Simulation summary

Calculations on GaCdInO4 (R3m) with r2SCAN0 yield a theoretical bandgap of 3.3 eV.
With DFT-PBEsol, we obtain for HfTa2W2C5 (No. 44) (+2.4% uniaxial strain parallel to [010]) a DOS within ~0.2 eV of EF of 0.405 states/eV per atom, a strain energy of 11.57 meV per atom and a stress along the uniaxial loading direction (positive for tension) of 13.96 GPa.
When AlAs (F-43m) is measured, the band gap is 2.2 eV (zinc blende, 300 K). With AM05, we obtain for zinc-blende aluminum arsenide a theoretical bandgap of 1.5 eV.
With PBE+U, we obtain for lithium cobalt oxide (No. 123) a magnetic moment per atom of 0.9 μB/atom.
As measured, unstrained FeSi (P213) has a bulk modulus of 178 GPa (X-ray diffraction in a diamond anvil cell). Calculations on iron monosilicide (No. 198) (lattice parameters set to OsSi values) with PET-OMat-S (machine-learned potential) yield an incompressibility of 24 GPa.
Calculations on TeO3 (R-3c) (+1.12% shear strain between [0001] and [11-20]) with MACE-MPA-0+D3(BJ) (machine-learned potential) yield a strain energy of 0.671 meV per atom and a shear component of the stress tensor of 1.633 GPa.
In the lab, NaRhO2 (R-3m) shows a band gap of 1.8 eV (298 K, UV-vis diffuse reflectance). With GW (G0W0@PBEsol), we obtain for O3-NaRhO2 (R-3m) a theoretical bandgap of 2.5 eV.
With MACE-MPA-0 (machine-learned potential), we obtain for PtNiGeSi (No. 31) an incompressibility of 150 GPa.